Computed values

## YCuB$_{4}$ (Cmmm)
DFT (PBE) results
average volume per atom: 10 Å³ per atom

## Li$_{2}$ZrF$_{6}$ (Fddd)
r2SCAN meta-GGA results
D$_{calc}$: 3.21 g/cm3
cohesive energy of the solid: 5.21 eV per atom

## Ti$_{3}$B$_{4}$C (R$\bar{3}$m)
DFT (PBE) results
average volume per atom: 9 Å³ per atom

## double perovskite Cs$_{2}$NaFeCl$_{6}$ (Fm$\bar{3}$m)
r²SCAN+rVV10 results
calculated lowest direct bandgap: 1.66 eV
lab value: band gap = 2.48 eV (cubic ordered double perovskite, single crystal, 90 K, optical absorption)

## LuZn$_{2}$ (Fd$\bar{3}$m)
r2SCAN meta-GGA results
average volume per atom: 18 Å³ per atom

## Co$_{5}$Al$_{3}$O$_{12}$ (Pc)
r²SCAN+U results
total magnetic moment per atom: 0.0 μB per atom

## LiHg (Fd$\bar{3}$m)
r2SCAN meta-GGA results
average volume per atom: 19 Å³ per atom
lab value: LiHg (Pm-3m): volume = 17.76 Å³/atom (diffraction)

## Pt$_{2}$TeCl$_{4}$ (Pm)
rev-vdW-DF2 results
D$_{calc}$: 6.20 g/cm3
energy relative to competing phases: 88 meV per atom

## ScB3C3 (Pm-3n)
DFT (PBE) results
average volume per atom: 8 Å³ per atom

## BaPt$_{4}$Zn$_{4}$ (I4/m), no spin
r²SCAN+rVV10 results
average volume per atom: 19 Å³ per atom

## LiIrSn$_{4}$ (I4/mcm)
r2SCAN meta-GGA results
formation energy per atom: -0.3 eV per atom

## ordered CuSe$_{1.5}$S$_{0.5}$ (P2$_{1}$)
r2SCAN meta-GGA results
formation energy per atom: -0.1 eV per atom

## Ni$_{2}$VO$_{4}$F (I4$_{1}$/amd)
r²SCAN+U results
total magnetic moment per atom: 0.0 μB per atom

## LaB$_{3}$O$_{6}$ (C2/c)
HSE06 hybrid DFT results
calculated lowest direct bandgap: 7.40 eV

## W5B4 (P-4m2)
r2SCAN meta-GGA results
formation energy per atom: -0.3 eV per atom

## W$_{2}$FeBe$_{3}$ (P6$_{3}$/mmc)
DFT (PBE) results
D$_{calc}$: 11.39 g/cm3
cohesive energy of the solid: 5.70 eV per atom
DOS at the Fermi level: 0.39 per eV per atom